Simulation summary

- TlAtO₃ (#160): r2SCAN meta-GGA calculated smallest valence-to-conduction band separation at the same k-point 2.01 eV, calculated fundamental gap including spin–orbit effects 0.92 eV, calculated direct band gap with SOC 0.92 eV
- Ta₅RhPt₄ (#123): r2SCAN meta-GGA volume 16 A^3/atom
- AuCu3-type YbSn₃: r2SCAN meta-GGA volume 26 A^3/atom; vs observed: volume 28.72 Å³/atom (diffraction)
- AgMg₂InS₄ (#8): r2SCAN shifted to the HSE06 gap refractive index extrapolated to infinite wavelength 2.20, high-frequency dielectric constant 4.84, refractive index at 589 nm 2.35, static electronic birefringence 0.033, Δn at 589 nm 0.133, photon energy at which the direct absorption coefficient reaches 1 μm⁻¹ 1.93 eV
- Bi₂ScAlO₆ (#14): r2SCAN shifted to the HSE06 gap + spin-orbit coupling nb(589 nm) 2.61, RI at 589 nm (close to the ab-plane normal) 2.66, refractive index at 589 nm for light polarized at 10° to a 2.68
- C₈H₂₄O₁₂Si₈ (#148): r2SCAN+rVV10 nearest-neighbour H–C distance 1.09 Å, nearest-neighbour Si–O distance 1.62 Å
- Sr₂PdPtSn₄ (#38): r2SCAN meta-GGA G 23.5 GPa, Young modulus 62.2 GPa, Poisson's ratio ν 0.32, volumetric mass density 7.79 g/cm3, bulk modulus under hydrostatic loading 54.1 GPa, universal anisotropy index A^U 1.4
- Ti₂Ga (#63): r2SCAN meta-GGA volume 16 A^3/atom; vs observed: Ti2Ga (P63/mmc): volume 16.15 Å³/atom (diffraction)
- MnNb₃S₆ (#182): r2SCAN meta-GGA mean Mn Bader volume 10.9 Å3, mean Nb Bader volume 13.1 Å3, mean S Bader volume 22.4 Å3
- Sr2GeN2 (Cmce): r2SCAN meta-GGA Bader partial charge averaged over Sr sites 1.46 e, Bader partial charge averaged over Ge sites 0.61 e, Bader partial charge averaged over N sites -1.76 e
- CaFeInO₄ (#63): r2SCAN+U enthalpy of formation -2.1 eV/atom
- Ba2CuAs3 (Fmmm): r2SCAN+rVV10 mean Ba Bader volume 27.2 Å3, mean Cu Bader volume 18.2 Å3, mean As Bader volume 29.6 Å3
- Ca₂Ni₃CuP₄ (#115): r2SCAN meta-GGA G 59.5 GPa, Young modulus 153 GPa, Poisson's ratio ν 0.29, volumetric mass density 5.04 g/cm3, bulk modulus under hydrostatic loading 120 GPa, universal anisotropy index A^U 0.18
- Zr₄PtZn (#97): r2SCAN meta-GGA Bader partial charge averaged over Zr sites 0.80 e, Bader partial charge averaged over Pt sites -2.12 e, Bader partial charge averaged over Zn sites -1.09 e
- Mg₈PdCu₂ (#12): r2SCAN meta-GGA enthalpy of formation -0.2 eV/atom
- PtRuO₄ (#14): r2SCAN meta-GGA second-order elastic constant C11 355 GPa, second-order elastic constant C12 233 GPa, second-order elastic constant C13 198 GPa, second-order elastic constant C22 315 GPa, second-order elastic constant C23 211 GPa, second-order elastic constant C33 472 GPa